Simulation summary

La2PdIrMg4 (space group Amm2), constrained to the La2PdIrIn4 lattice by r2SCAN+SOC -> D(E) averaged from about 0.2 eV below to about 0.2 eV above E_F 0.641 states/eV per atom
CsHgBrCl2 (space group P21/m) by PET-MAD-S 1.6 (machine-learned potential) -> formation energy per atom -1.38 eV atom⁻¹
NiPt3Al8 (space group Pm-3m) by DFT (PBEsol) -> D(E) averaged from about 0.4 eV below to about 0.4 eV above E_F 0.408 states/eV per atom, VRH shear modulus G 45.24 GPa, Hill Young's modulus E_H 122.0 GPa, largest normal-mode wavenumber at the simulation cell's Brillouin-zone center 341.3 1/cm, mixing enthalpy with respect to Fm-3m PtAl2 and Fm-3m NiAl2 3.954 meV/atom, Poisson's ratio (Voigt–Reuss–Hill average) 0.348
NbWSi (space group Fmmm) by PET-OMat-S (machine-learned potential) -> incompressibility 233 GPa
ordered In0.5Ga0.5N (space group P-4m2), pressure: 20 GPa by r2SCAN meta-GGA -> mean atomic volume 12.2 Å³/atom
ordered Zr0.5Ti0.5Ta2Mo3 (space group C2/m), pressure: 5 GPa by r2SCAN meta-GGA -> mean atomic volume 16.4 Å³/atom
Ag4Pd4Ge (space group I4/mmm) by r2SCAN meta-GGA -> min. optical phonon freq. at Γ (imag. as negative) 77.35 1/cm
ZnGa4P4S (space group R3m), under biaxial strain of +1.5% in the (11-20) plane by r2SCAN meta-GGA -> calculated direct band gap 1.837 eV
Ba2CuAuO4 (space group P4/mmm), (100) in-plane biaxial strain of -3%, no out-of-plane cell relaxation by r2SCAN meta-GGA (remark: without LO-TO splitting) -> highest-frequency Γ mode without LO–TO splitting 659 1/cm
Sn4AsBr5 (space group C2/m) by r2SCAN meta-GGA -> conduction-band effective mass 0.20 m_e
Cd6S3Se2Te (space group P-4m2) by DFT (PBEsol) -> formation energy per atom -0.56 eV atom⁻¹
Ge3Si6C (space group Cm), uniaxial [001] strain of +3% by HSE06 hybrid DFT -> calculated direct band gap 0.976 eV, total energy per atom referenced to zero strain 10.79 meV/atom, tension-positive uniaxial stress 6.101 GPa
Ca2Au2Ag2Si3Ge (space group C2) by PET-MAD-S 1.6 (machine-learned potential) -> v_t (polycrystal) 2.290 km/s, elastic-constant Debye temperature T_D 284.3 K
beta-Ga2O3 (space group C2/m), under biaxial strain of +1.2% in the (100) plane by r2SCAN meta-GGA -> lattice parameter along the a axis 12.11 angstrom, b lattice parameter 3.075 angstrom, c lattice constant 5.878 angstrom, D_calc 5.871 g/cc, mean nearest-neighbour distance 1.865 angstrom, shortest O–X distance (X in the first shell) 1.840 angstrom [experiment: Ga2O3 (beta (monoclinic), C2/m): a = 12.214, b = 3.037, c = 5.798 Å (on the paper's own axes); unstrained Ga2O3 (β, C2/m): density = 5.95 g/cm³]
Be2HgZnTe4 (space group P3m1) by HSE06 hybrid DFT -> calculated direct band gap 1.528 eV
InAl3Ga3P4Sb3 (space group Cm) by vdW-DF-C09 -> conduction-band effective mass 0.32 m_e
Li2BeSnTe4 (space group I-4) by DFT (PBEsol) -> C13 25.99 GPa, C33 41.75 GPa, C44 18.91 GPa, Poisson's ratio (Voigt–Reuss–Hill average) 0.312, polycrystalline longitudinal elastic wave velocity v_l 3.153 km/s, v_t (polycrystal) 1.648 km/s
ZnMoO4 (space group I41/a) by r2SCAN meta-GGA -> formation energy per atom -1.90 eV atom⁻¹ [experiment: ZnMoO4 (P-1): formation enthalpy = -1139.7 kJ/mol, or -1.9687 eV/atom]
La2Fe2O3S2 (space group I4/mmm) by r2SCAN meta-GGA -> mean atomic volume 16.2 Å³/atom
ZnO (space group P42/mnm), uniaxial [001] strain of +2.4%, laterally clamped by DFT (PBEsol) -> total energy per atom referenced to zero strain 3.961 meV/atom, tension-positive uniaxial stress 5.456 GPa
Hf2ZrN (space group Cmmm), -1.2% uniaxial strain along [010] by DFT (PBEsol) -> min. optical phonon freq. at Γ (imag. as negative) 121.0 1/cm
BSe (space group R-3m), at 0.5 GPa by r2SCAN+rVV10 -> calculated band gap E_g 1.95 eV
In3SnPb2Sb3 (space group R3) by MACE-MPA-0 (machine-learned potential) -> incompressibility 27 GPa
CdSnAsSb (space group I212121) by PBEsol+D3(BJ) (remark: doubtful: it includes the strain energy of another functional's geometry) -> formation energy per atom 0.06 eV atom⁻¹